DFT results

In the lab, unstrained BaZr0.5Sn0.5O3 (alloy, Pm-3m) shows a band gap of 4.2 eV (UV-vis diffuse reflectance at room temperature). When Ba2ZrSnO6 in P4/mmm (+3% uniaxial strain along [001]) is calculated with HSE06@PBE, the theoretical band gap is 3.63 eV.

When MnCo2Ni in P4mm is calculated with PET-OMat-S (machine-learned potential) (remark: without LO-TO splitting), the top optical phonon is 252 cm⁻¹.

We ran PBEsol on InScO3 in R3c (at 20 GPa) (remark: doubtful) and found that its hole mass (harmonic mean over directions) is 1.971 m_e.

We ran AM05 on RuNbO4 in Cmmm (+1.6% uniaxial strain along [100]) and found that its net moment is 0.16 μB per atom.

When InAlSb2 in P-4m2 (-1.5% biaxial strain in the (001) plane) is calculated with GW (G0W0 from PBE), the theoretical smallest direct gap is 1.226 eV.

When Si2CGe in I-42d (-1% biaxial strain in the (001) plane) is calculated with GFN1-xTB (tight binding), the volume is 15.9 Å³ per atom.

When CdSnO2 in Pm is calculated with HSE06@PBE, the theoretical smallest direct gap is 2.584 eV.

When W3MoS8 in P-6m2 (+1.5% biaxial strain in the (0001) plane) is calculated with GFN1-xTB (tight binding), the hole mass (harmonic mean over directions) is 0.653 m_e, the energy relative to the unstrained cell is 5.363 meV/atom and the mean in-plane stress, positive in tension is 3.232 GPa.

When FeCuPdNi in Pmm2 is calculated with MACE-MPA-0 (machine-learned potential), the bulk modulus is 169 GPa.

When an atomically thin sheet of Ge2SbScSe5 (+2% biaxial strain in its plane) is calculated with WC (remark: doubtful), the electron affinity is 4.62 eV.

When BaNi2As2O8 in R-3 is calculated with r2SCAN, the net moment is 0.00 μB per atom.

We ran PBEsol on CsScNb2O7 in P4/mmm and found that its density is 4.865 g/cm³, its mean distance to the nearest neighbour is 2.077 Å, its lattice constant a is 3.824 Å, its lattice constant c is 11.10 Å and its mean distance from the Sc site to its 12 nearest neighbours is 2.575 Å.

Experimentally, SrSnO3 (perovskite, Pnma) at ambient pressure has a density of 6.434 g/cm³ (from unit-cell volume). When SrSnO3 in Pm-3m (at 10 GPa) is calculated with PBEsol, the lattice constant a is 3.989 Å, the density is 6.654 g/cm³ and the mean distance to the nearest neighbour is 2.160 Å.

When Sr3CuFe2O6 in P4/mmm is calculated with PBE, the lattice constant a is 3.944 Å, the lattice constant c is 10.63 Å, the density is 5.367 g/cm³ and the mean distance to the nearest neighbour is 2.131 Å.

When Ge7Si in P3m1 (+1% biaxial strain in the (0001) plane) is calculated with PBEsol, the strain normal to the (0001) plane is -0.354 %.

We ran PBE on NaLiTa2O6 in R3 (+0.75% uniaxial strain along [0001]) and found that its energy relative to the unstrained cell is 0.333 meV/atom and its uniaxial stress, positive in tension is 1.402 GPa.

When PbSrHfNbO6 in F-43m is calculated with PBEsol, the density of states within about 0.2 eV of the Fermi level is 0.335 states/eV per atom.

When BaSrZr2O6 in Amm2 is calculated with SevenNet-l3i5+D3(BJ) (machine-learned potential), the volume is 14.9 Å³ per atom.

We ran rigid-ion Morse (force field) on Mg2TiGeO6 in R3 (+0.8% biaxial strain in the (0001) plane) and found that its energy relative to the unstrained cell is 1.753 meV/atom and its mean in-plane stress, positive in tension is 3.392 GPa.

We ran PBEsol on BiSc2InN4 in P4/mmm (-2% biaxial strain in the (001) plane) and found that its strain normal to the (001) plane is 1.311 %.

We ran PBE on TlInBi2F8 in Cm (+1% uniaxial strain along [100]) and found that its longest distance from F to its first shell of neighbours is 2.466 Å and its mean transverse strain is -0.310 %.

We ran PBE on Ni4SiGe3 in Pm (at 1.5 GPa) and found that its volume is 13.3 Å³ per atom.

We ran PBE on Ti2CN in Pmm2 (+0.8% uniaxial strain along [010]) and found that its density of states within about 0.2 eV of the Fermi level is 0.739 states/eV per atom, its mean Fermi velocity is 2.275 10⁵ m/s, its energy relative to the unstrained cell is 0.843 meV/atom and its uniaxial stress, positive in tension is 2.986 GPa.

We ran GFN1-xTB (tight binding) on NaAg3I4 in P-43m and found that its bulk modulus is 34 GPa.

When Cd2ZnCl6 in P-3m1 is calculated with PBE+D4, the mean electronic relative permittivity is 3.520, the long-wavelength refractive index (mean over directions) is 1.876 and the birefringence (extraordinary less ordinary index) is -0.167.

When Cd2Zn8S8TeSe in Pm (+1.5% uniaxial strain along [100], other dimensions held) is calculated with PET-OMat-S (machine-learned potential), the energy relative to the unstrained cell is 1.479 meV/atom and the uniaxial stress, positive in tension is 1.382 GPa.

We ran vdW-DF-C09 on Y3Sc3FeSb2 in Amm2 (+1% uniaxial strain along [010]) and found that its theoretical band gap is 0.00 eV.

When AlInGa2O6 in Cm is calculated with MACE-MPA-0 (machine-learned potential), the volume is 11.4 Å³ per atom.

We ran PBE+U on Ba3Ru2MnO9 in P63/mmc and found that its volume is 14.2 Å³ per atom.

We ran GLLB-SC on SnSi4C5 in I-4 (remark: doubtful) and found that its mean electron mass is 0.33 electron masses.

We ran r²SCAN+rVV10 on PtPdGeSi in Pmn21 and found that its density of states at the Fermi level is 0.268 states/eV per atom.

We ran PBE on VCo2NiSi2 in Pmc21 and found that its volume is 11.8 Å³ per atom.